CuGaSe2 (P3m1, no. 156), Zn substituting for Ga (ZnGa), 1/9 substitution by PBEsol -> density of states within about 0.4 eV of the Fermi energy 0.173 states/eV per atom
zinc-blende InP (F-43m, no. 216), neutral P vacancy defect (VP), supercell of 32 atoms, under indium-rich conditions by SevenNet-0 (machine-learned potential) -> ΔEf 1.30 eV
CuPt-ordered GaP0.5As0.5(11-20) surface (R3m, no. 160), 4.0 Å thick by WC -> EA 3.70 eV
MoSeTe (R3m, no. 160), 2D form, 2-layer-thick film by LDA (remark: doubtful) -> valence band maximum below the vacuum level 5.70 eV
BiSb3SeTe5 (R3m, no. 160), Cl substituting for Se (ClSe), 1/4 substitution by rev-vdW-DF2 (remark: doubtful: it includes the strain energy of another functional's geometry) -> ΔE_sub -0.30 eV
ordered Hf0.5Ti0.5Se2 (I41/amd, no. 141) by PBEsol -> volume 25.1 Å³ per atom
Si4Ge2CSn (Pm) by GFN1-xTB (tight binding) -> density of states within about 0.4 eV of the Fermi energy 0.173 states/eV per atom, highest phonon frequency at q = 0 for the cell used in the calculation 718.0 cm-1
FeB, (001) film, about 8 Å thick, with Ni for the outermost Fe by revPBE -> E_vac − EF 4.87 eV
BaHCl, (100)-cut slab, with a thickness of about 9 Å by LAK -> EA 0.95 eV
In2Si2O7 (C2/m, no. 12) by LDA -> cell parameter a 6.560 angstrom, unit cell dimension b 8.541 angstrom, c-axis lattice parameter 4.684 angstrom, density 5.157 g/cm³, average distance from each atom to its closest neighbor 1.708 angstrom, conventional unit-cell parameter β 102.5 degrees; vs experiment: a = 6.626, b = 8.604, c = 4.707 Å (single crystal, 300 K, single-crystal X-ray diffraction, on the paper's own axes), density = 5112 kg/m³, or 5.112 g/cm³
HfTe2 (P63mc, no. 186), 2D form, number of layers: 1 by LDA (remark: doubtful: it includes the strain energy of another functional's geometry) -> E_f -0.73 eV atom⁻¹
TiSnTe4 (Imma, no. 74) by PBE -> volume 31.9 Å³ per atom
Li2AgP (P63/mmc) by PBE -> density of states within about 0.2 eV of the Fermi energy 0.069 states/eV per atom
Rb2OsBr6(111) surface (Fm-3m, no. 225), 11.9 Å thick by PBEsol -> γ_surf 0.08 J/m²
rock-salt InN (Fm-3m), (110) surface, 4.9 Å film by PBEsol -> density of states within about 0.2 eV of the Fermi energy 0.366 states/eV per atom
MoFe2B4(001) surface (Immm, no. 71), 18.8 Å thick by PBEsol -> density of states within about 0.2 eV of the Fermi energy 0.511 states/eV per atom, spin polarization P close to the Fermi level -54.31 %, max. atomic spin moment ms 1.649 Bohr magnetons
HfSSe (P-3m1, no. 164), 2D form, number of layers: 1 by HSE03 -> calculated direct band gap 2.214 eV
alpha-PbO2-type GeO2, neutral native O interstitial (O_i), supercell of 24 atoms, under germanium-rich conditions by PBE+D3 (remark: doubtful: it includes the strain energy of another functional's geometry) -> ΔEf 6.66 eV
Cr3TaCN3 (P3m1), (11-20) surface, 5.5 Å film by PBEsol (remark: doubtful) -> density of states within about 0.2 eV of the Fermi energy 0.833 states/eV per atom
rock-salt KCl(001) surface (Fm-3m, no. 225), 15.6 Å thick by LDA -> valence band maximum below the vacuum level 6.45 eV; vs experiment: KCl (Fm-3m): ionisation energy = 8.72 eV (photoelectric threshold)
EuAu5 (P6/mmm) by PBE -> magnetic moment 1.16 Bohr magnetons per atom; vs experiment: saturation moment per atom = 1.167 μB (single crystal, 2 K, saturation magnetisation)
InGa2AsP2 (Cc) by r2SCAN+rVV10 -> volume 22.5 Å³ per atom
ordered ZnSe0.8Te0.2(11-20) surface (R3m, no. 160), 6.0 Å thick by LDA -> calculated direct band gap 1.828 eV
HfPdAl(110) surface (F-43m, no. 216), 6.5 Å thick by AM05 (remark: doubtful: it includes the strain energy of another functional's geometry) -> γ_surf 1.85 J/m²
MoIr (P-6m2), neutral N interstitial, 36-atom cell by PBEsol -> density of states within about 0.4 eV of the Fermi energy 0.739 states/eV per atom
Cr3Si (Pm-3n), Ge substituting for Si, 1 in 8 by PBEsol -> cell parameter a 4.473 angstrom, average distance from the impurity site to the 12 nearest atoms 2.523 angstrom, atomic volume change ΔΩ/Ω0 0.536 %
Ni2Ge (Pnma), (001) surface, 14.5 Å film by LDA -> E_vac − EF 4.57 eV
24H-CdI2 (P3m1), sheet, 4 layers by r2SCAN+D3(BJ) -> cleavage energy Ecl 0.19 J/m²
LaOBiTe2(110) surface (P4/nmm, no. 129), 4.2 Å thick by r2SCAN (remark: doubtful: the cells may differ in a second way, such as a distortion that only some of them made, so their differences needn't come from the stated change) -> γ_surf 0.31 J/m²
ordered Ge0.5Sn0.5C(11-20) surface (R3m, no. 160), 5.1 Å thick by PBE -> E_vac − EF 4.41 eV
B2 LiAg(110) surface, 6.7 Å thick by PBE -> E_vac − EF 3.62 eV
SnSi2CGe2 (Imm2) by PET-MAD-S 1.6 (machine-learned potential) -> Debye temperature from elastic constants 439.1 K